First-principles data

| formula | symmetry | system | method | remark | calculated E_g (direct) [eV] | experiment |
|---|---|---|---|---|---|---|
| tetragonal Ag5FBr4 | #139 | at 3 gigapascals | PBEsol | doubtful: the gap is so narrow that the bands may be crossed or inverted | 0.963 | - |
| monoclinic MoWSSe3 | #8 | (100) in-plane biaxial strain of -2.4%, no out-of-plane cell relaxation | GFN1-xTB (tight binding) | - | 1.335 | - |
| MgPbZn2Te4 | P-4m2 | on the lattice of MgCdZn2Te4 | HSE06 | - | 2.003 | - |
| tetragonal B3P2As | #119 | - | GW (G0W0 from PBE) | - | 1.813 | - |
| tetragonal strontium hafnium tin oxide Sr2HfSnO6 | #87 | - | HSE03 | - | 5.328 | - |
| chalcopyrite cadmium tin diphosphide | #122 | - | HSE06 | - | 1.164 | band gap 1.17 eV (chalcopyrite, direct, lowest interband transition A) |
| monoclinic beryllium magnesium zinc oxide Be2MgZn2O5 | #8 | - | HSE06@PBE | - | 4.193 | - |
| AgP2BiSe6 | - | 2D sheet, biaxial in-plane strain ε = +1.5% | PBE | - | 1.494 | - |
| orthorhombic AlB3N4 | #44 | at 2 gigapascals | PBE0@PBE | - | 4.706 | - |
| Ga2TeSe | P-3m1 | -3.6% uniaxial strain along [0001] | HSE06 | - | 0.840 | GaTe0.5Se0.5 (alloy, monoclinic, C2/m): band gap 1.8 eV (nanostructure, photoluminescence) |
| TiO2 | Fm-3m | on the lattice of HfO2 | PBE | - | 1.502 | unstrained TiO2 (anatase, I41/amd): smallest direct gap 3.98 eV (experiment quoted from earlier work) |
| orthorhombic Ga2B2N3As | #25 | at 1 gigapascals | HSE06@PBE | - | 1.714 | - |
| rock-salt strontium sulphide | - | - | LDA | - | 2.708 | smallest direct gap 4.83 eV (NaCl structure, 2 K, at X) |
| monoclinic GeSi2N4 | #6 | (100) in-plane biaxial strain of -3%, no out-of-plane cell relaxation | PBEsol | - | 4.227 | - |
| orthorhombic ordered Sn0.5Si0.5O2 | #65 | (010) in-plane biaxial strain of +1.5% | HSE06 | - | 3.286 | - |
| Mg2HfSnO6 | P4/mmm | - | mBJ | - | 3.564 | - |
| rhombohedral MnSbS3 | #148 | - | vdW-DF-C09 | - | 0.512 | - |
| cubic strontium lead fluoride Sr3PbF8 | #221 | - | PBE | - | 5.728 | - |
| cubic strontium magnesium germanide SrMgGe | #216 | - | HSEsol | - | 1.394 | - |
| tetragonal scandium orthoniobate (ScNbO4) | #115 | at 4 gigapascals | GLLB-SC | - | 4.238 | ScNbO4 (monoclinic wolframite-type, P2/c) at ambient pressure: band gap 4.8 eV (powder, UV-vis diffuse reflectance) |
| rhombohedral PbGeSSe | #160 | - | WC | - | 0.174 | - |
| monoclinic GeC5Si2 | #8 | +2% strain along [100], no Poisson relaxation | HSE06@PBE | - | 2.541 | - |
| tetragonal AlIn2PSb2 | #119 | keeping the In2AlAsSb2 lattice | LDA | doubtful: the gap is so narrow that the bands may be crossed or inverted | 0.105 | - |
| HfSiC2 | P3m1 | -1.5% biaxial strain in the (11-20) plane, other dimensions held | HSE06 | - | 1.615 | - |
| YAl5N6 | P-3m1 | - | PBE0@PBE | - | 3.207 | - |
| rhombohedral SnSi6C7 | #160 | - | SCAN | - | 2.505 | - |
| orthorhombic tantalum niobium selenide TaNbSe5 | #31 | - | HSE06@PBE | - | 1.565 | - |
| HT-clinoenstatite magnesium metasilicate | - | -2% uniaxial strain parallel to [001] | PBE+D3(BJ) | - | 4.691 | unstrained MgSiO3 (enstatite, Pbca): band gap 8.8 eV (300 K, normal-incidence specular reflectance) |
| α-gallium orthophosphate | - | (0001) in-plane biaxial strain of -2.4% | PBE | - | 4.581 | unstrained GaPO4 (P3121): band gap 7.1 eV |
| orthorhombic InGa2P2As | #44 | - | PBE+D3(BJ) | - | 0.779 | - |
| tetragonal tungsten triselenide (WSe3) | #113 | - | r2SCAN | - | 0.544 | - |
| tetragonal lithium gallium oxide (LiGaO2) | #99 | - | HSEsol | - | 2.221 | LiGaO2 (Pna21): band gap 5.6 eV (powder, optical band gap) |